Within LDA, Al₂In₂P₃Sb (space group Pm, no. 6) is found to have a cell volume per atom of 24.3 A^3/atom.
Within SevenNet-0 (machine-learned potential), Ti2MoN3 (space group P-3m1) (at 3 GPa) is found to have a cell volume per atom of 9.7 A^3/atom.
Within PET-OMat-S (machine-learned potential), Zr₅Hf₂N₇ (space group C2/m, no. 12) (-2.4% biaxial strain in the (010) plane) is found to have a cell volume per atom of 11.6 A^3/atom.
PbSi₅Ge₆ (space group C2, no. 5) was studied in r2SCAN, where its cell volume per atom equals 22.7 A^3/atom.
Within PET-OMAD-S+D3(BJ) (machine-learned potential), MoHfO₅ (space group Pm, no. 6) (+1.5% uniaxial strain along [100]) is found to have a cell volume per atom of 13.3 A^3/atom.
CrInO₃ (space group R3c, no. 161) (+1% biaxial strain in the (10-10) plane) was studied in PBE, where its cell volume per atom equals 11.4 A^3/atom.
Ni4NbGe3 (space group Pm) was studied in PBE, where its cell volume per atom equals 13.8 A^3/atom.
Within SevenNet-0 (machine-learned potential), Ag₃BS₃ (space group R3̄c, no. 167) (remark: doubtful: it relaxed to a cell whose proportions differ from the given one's by over 8%) is found to have a cell volume per atom of 21.3 A^3/atom.
Within PET-OMAD-S (machine-learned potential), CdHgSe2 (space group P3m1) (-2.4% uniaxial strain along [1-100]) is found to have a cell volume per atom of 28.3 A^3/atom.
Cd3SSe2 (space group Cm) was studied in r2SCAN, where its cell volume per atom equals 27.7 A^3/atom.
Within MACE-MPA-0 (machine-learned potential), W₂SeO₉ (space group P4/mmm, no. 123) (at 3 GPa) is found to have a cell volume per atom of 13.7 A^3/atom.
Within PBEsol, Rh₄ZnMgO₈ (space group F4̄3m, no. 216) is found to have a cell volume per atom of 11.1 A^3/atom.
Within rSCAN, NiAs-type NiTe (space group P63/mmc) is found to have a cell volume per atom of 18.2 A^3/atom. In the lab, it shows a volume of 18.15 Å³/atom (diffraction).
ZnTe (zinc telluride) (space group P6₃mc, no. 186) (started as P63mc (form 1)) was studied in Stillinger-Weber (force field), where its cell volume per atom equals 28.4 A^3/atom. Measurements on ZnTe (F-43m) find a volume of 28.08 Å³/atom (diffraction).
Within PBE, Mn3CoN (space group R3m) is found to have a cell volume per atom of 10.9 A^3/atom.
Within PBEsol, ordered Hf₀.₅Zr₀.₅O₂ (space group Pmn2₁, no. 31) (at 2 GPa) is found to have a cell volume per atom of 12.5 A^3/atom.